Measurements on SrTe (Fm-3m) find a smallest direct gap of 3.6 eV (optical spectroscopy). We ran DFT-HSE06 on rock-salt SrTe (Fm-3m) and found that its computed band gap is 2.40 eV. We ran r²SCAN+D3(BJ) on Al2PAs (R3m) (+2% biaxial strain in the (0001) plane) and found that its volume is 22.1 Å³ per atom.